Within HSE06, B2 CaO (at 2 gigapascals) is found to have a V/N of 12.2 Å^3/atom. Experiment gives CaO (Fm-3m) at ambient pressure a volume of 13.95 Å³/atom (298 K, diffraction).
BeHg3S4 [P-43m] was studied in r2SCAN, where its V/N equals 22.6 Å^3/atom.
Within r2SCAN+rVV10, C9H5N [P-1] (+3% biaxial strain in the (010) plane) is found to have a V/N of 11.2 Å^3/atom. In experiments on unstrained C9H5N (P-1), the volume is 11.57 Å³/atom (173 K, diffraction).
Within PBEsol, Ba4MgAgSn4 [Cm] is found to have a V/N of 33.1 Å^3/atom.
Li<sub>2</sub>BeSnSe<sub>4</sub> [I-4] (at 1.5 gigapascals) was studied in HSE06, where its V/N equals 22.1 Å^3/atom.
Mn<sub>6</sub>B<sub>2</sub>Si [Immm] was studied in PBEsol, where its V/N equals 9.3 Å^3/atom.
Within r2SCAN, Y6In2N [Fm-3m] is found to have a V/N of 25.5 Å^3/atom.
ordered Ga<sub>0.5</sub>Al<sub>0.5</sub>Te [I4/mcm] was studied in LDA, where its V/N equals 25.7 Å^3/atom.
Within PBEsol, Y3AlTe6 [R-3] (at 1 GPa) is found to have a V/N of 30.1 Å^3/atom.
Within HSE06, Mg<sub>3</sub>Cd<sub>2</sub>ZnTe<sub>6</sub> [P-4m2] (+1.5% uniaxial deformation along [001]) is found to have a V/N of 33.5 Å^3/atom.
Within revTPSS, MgScAl<sub>6</sub> [P4/mmm] (+1% (001) biaxial strain) is found to have a V/N of 17.4 Å^3/atom.
TiCo<sub>2</sub>Al<sub>5</sub> [I4/mmm] was studied in MACE-MPA-0 (machine-learned potential), where its V/N equals 13.8 Å^3/atom.
VFeCoNi [Pmmm] was studied in LDA, where its V/N equals 10.4 Å^3/atom.
Within SCAN+rVV10, SnSe [Pm-3m] is found to have a V/N of 24.4 Å^3/atom. In experiments on SnSe (Fm-3m), the volume is 27.27 Å³/atom (diffraction).
VCo3 [Pm-3m] (+2.4% biaxial strain in the (001) plane) was studied in PET-OMat-S (machine-learned potential), where its V/N equals 11.1 Å^3/atom. When unstrained VCo3 (P6/mmm) is measured, the volume is 11.21 Å³/atom (diffraction).
Within r2SCAN, A15 V3Au [Pm-3n] (+0.5% uniaxial strain along [001]) is found to have a V/N of 14.3 Å^3/atom. Measurements on unstrained V3Au (Pm-3m) find a volume of 15.57 Å³/atom (diffraction).
Within LDA, eta-AuSn<sub>4</sub> [Ccce] (+2% uniaxial deformation along [010]) is found to have a V/N of 24.8 Å^3/atom. As measured, unstrained AuSn4 (Aea2) has a volume of 24.84 Å³/atom (diffraction).
Within r2SCAN, In<sub>2</sub>Si<sub>2</sub>S<sub>5</sub>O [Cm] is found to have a V/N of 20.4 Å^3/atom.
O [I4/mmm] (at 6 gigapascals) was studied in rev-vdW-DF2, where its V/N equals 9.3 Å^3/atom.
Within HSE06, Sr<sub>3</sub>Ta<sub>2</sub>TiO<sub>9</sub> [P-3m1] (-2.4% uniaxial deformation along [11-20]) is found to have a V/N of 12.6 Å^3/atom.
Within Stillinger-Weber (force field), ZnS [P6<sub>3</sub>mc] (+2% (0001) biaxial strain) is found to have a V/N of 20.1 Å^3/atom. In the lab, unstrained ZnS (16-layer polytype, P63mc) shows a volume of 19.78 Å³/atom (diffraction).
Within PET-OMAD-S+D3(BJ) (machine-learned potential), Xe [Im-3m] (at 1.5 gigapascals) is found to have a V/N of 44.7 Å^3/atom.
Sr<sub>4</sub>AuAg<sub>3</sub> [Pmm2] was studied in HSE06, where its V/N equals 32.2 Å^3/atom.
Within PET-OMat-S (machine-learned potential), Ni<sub>2</sub>GeS<sub>4</sub> [Fd-3m] (-1.5% (001) biaxial strain) is found to have a V/N of 17.1 Å^3/atom.